1. Ga3PAs2 [Imm2], on the lattice of In3PAs2: PET-MAD-S 1.6 (machine-learned potential) modulus of rigidity (Hill average) 32.09 GPa, VRH-averaged elastic modulus E 67.02 GPa, Poisson's ratio from the Hill-averaged bulk and shear moduli 0.044, speed of sound (longitudinal, polycrystalline) 4.139 km/s, transverse elastic wave velocity in the polycrystal 2.858 km/s, Debye temperature from elastic wave velocities 306.8 K
2. orthorhombic BST50 [Amm2, no. 38], +3% biaxial strain in the (001) plane: PBE calculated band-gap energy 2.19 eV; vs experiment: Ba0.5Sr0.5TiO3 (alloy, Pm-3m): optical gap = 3.2 eV (film, spin-coated at 8000 rpm on Si(100), annealed 850 C, reflectance Tauc plot)
3. monoclinic Pt$_4$GeSi$_3$ [Pm, no. 6]: PET-OMAD-S (machine-learned potential) heat of formation -0.68 eV/atom
4. rhombohedral Al$_4$P$_2$AsSb [R3m, no. 160]: PBEsol lowest Γ-point phonon frequency excluding acoustic modes (imaginary reported as negative) 48.44 1/cm
5. orthorhombic W$_2$GeSi$_3$ [Imma, no. 74]: SCAN DOS near E$_F$ (about ±0.4 eV) 0.135 states/eV per atom
6. rhombohedral Zn$_2$CdMgO$_4$ [R3m, no. 160], -0.75% biaxial strain in the (0001) plane: SevenNet-0 (machine-learned potential) energy difference ΔE with respect to the unstrained lattice 0.886 meV atom⁻¹, average in-plane stress (tensile positive) -1.415 GPa
7. cubic nickel germanide [Pm$\bar{3}$m, no. 221]: MACE-MPA-0 (machine-learned potential) (remark: without LO-TO splitting) ω$_{max}$(Γ) 143 1/cm
8. La2Ni4Zn3Ge3 [P6/mmm]: PBEsol DOS near E$_F$ (about ±0.4 eV) 0.542 states/eV per atom
9. orthorhombic WNbO$_4$ [Cmmm, no. 65], +1.2% biaxial strain in the (001) plane: PBE calculated band-gap energy 0.00 eV
10. GaAlO3 [Cm]: PW91 calculated band-gap energy 2.81 eV; vs experiment: GaAlO3 (alloy, R-3c): band gap = 6.45 eV (film, XPS energy-loss onset)
11. In2SeS [P-6m2]: r²SCAN+D4 (remark: without LO-TO splitting) ω$_{max}$(Γ) 279 1/cm
12. trigonal AlGa$_3$In$_4$N$_8$ [P3m1, no. 156], -1% biaxial strain in the (11-20) plane: r2SCAN energy difference ΔE with respect to the unstrained lattice 2.760 meV atom⁻¹, average in-plane stress (tensile positive) -3.066 GPa
13. rhombohedral Na$_2$HCl [R$\bar{3}$m, no. 166], +1% biaxial strain in the (0001) plane: revTPSS volume per atom 18.9 Å³ per atom
14. LaSi2NbO8 [I-4m2], +2.4% biaxial strain in the (100) plane: CHGNet 0.3.0+D3(BJ) (machine-learned potential) energy difference ΔE with respect to the unstrained lattice 16.82 meV atom⁻¹, average in-plane stress (tensile positive) 8.958 GPa
15. rhombohedral ZrHfSn$_2$O$_6$ [R3m, no. 160]: SevenNet-0 (machine-learned potential) elastic stiffness c44 28.21 GPa, Poisson's ratio from the Hill-averaged bulk and shear moduli 0.322, speed of sound (longitudinal, polycrystalline) 4.659 km/s, transverse elastic wave velocity in the polycrystal 2.388 km/s, Debye temperature from elastic wave velocities 323.2 K
16. sodalite-type tetracalcium trialuminate, -3% biaxial strain in the (001) plane: HSE06@PBE calculated direct band gap 5.561 eV
17. orthorhombic BiSbN$_2$Cl$_2$ [Cmmm, no. 65]: PET-OMat-S (machine-learned potential) volume per atom 20.3 Å³ per atom
18. TaWCrN3 [P-6]: MACE-MPA-0 (machine-learned potential) elastic stiffness c11 228.9 GPa, elastic stiffness c12 275.4 GPa, elastic stiffness c13 224.6 GPa, elastic stiffness c33 595.9 GPa, elastic stiffness c44 70.91 GPa
19. tetragonal Co$_7$Cu [P4/mmm, no. 123]: r2SCAN magnetic moment per atom 1.58 Bohr magnetons per atom
20. InNaO [P-42m]: SevenNet-l3i5 (machine-learned potential) volume per atom 22.9 Å³ per atom
21. HfZr2TiS8 [I-42m]: PBEsol (remark: without LO-TO splitting) ω$_{max}$(Γ) 397 1/cm
22. CdSe5 [Pmn21]: PBE+D4 heat of formation 0.08 eV/atom
23. rocksalt tin telluride: SevenNet-0 (machine-learned potential) volume per atom 32.9 Å³ per atom; vs experiment: volume = 31.11 Å³/atom (diffraction)
24. trigonal Ti$_2$TaC$_2$N [P$\bar{3}$m1, no. 164]: PW91 calculated band-gap energy 0.00 eV
25. LiV2O5 [Pmmn]: PBE (remark: doubtful: it includes the strain energy of another functional's geometry) heat of formation -2.33 eV/atom
26. rhombohedral Ni$_2$CoSO$_6$ [R3, no. 146]: AM05+U calculated band-gap energy 1.53 eV
27. rhombohedral BiSc$_2$LaO$_6$ [R32, no. 155]: MACE-MPA-0 (machine-learned potential) (remark: without LO-TO splitting) ω$_{max}$(Γ) 647 1/cm
28. orthorhombic Ti$_2$PbCaO$_6$ [Pmm2, no. 25]: r2SCAN density ρ 5.650 g/cm^3, mean distance to the closest neighbouring atom 1.969 angstrom, length of lattice vector a 3.757 angstrom, lattice constant b 7.605 angstrom, unit cell dimension c 4.516 angstrom, average nearest-neighbor distance at the 6-coordinate Ti site 2.057 angstrom
29. monoclinic SnHfO$_4$ [P2$_1$/m, no. 11], P21/m order with 40% unlike pairs: LDA length of lattice vector a 5.842 angstrom, lattice constant b 3.422 angstrom, unit cell dimension c 7.127 angstrom, density ρ 8.985 g/cm^3, mean distance to the closest neighbouring atom 2.040 angstrom, β (conventional cell) 110.5 degrees
30. CsCl-type HgMn [Pm$\bar{3}$m, no. 221]: PBE DOS near E$_F$ (about ±0.4 eV) 0.609 states/eV per atom, maximum atom-resolved spin moment 3.818 μB; vs experiment: ordered moment = 3.7 μB (powder, for Mn, neutron diffraction)
31. rhombohedral gallium(II) sulfide [R3m, no. 160]: PBE+D3(BJ) lowest Γ-point phonon frequency excluding acoustic modes (imaginary reported as negative) 71.57 1/cm, average high-frequency dielectric constant 6.585, static refractive index n(0) averaged over directions 2.566; vs experiment: GaS (P63/mmc): refractive index = 2.715 (at 633 nm); GaS (hexagonal, P63/mmc): electronic permittivity = 5.3 (along c)
32. ZnGeO3 [Ibam], on the lattice of ZnSiO3: PBE hole effective mass (harmonic mean over directions) 2.051 m_0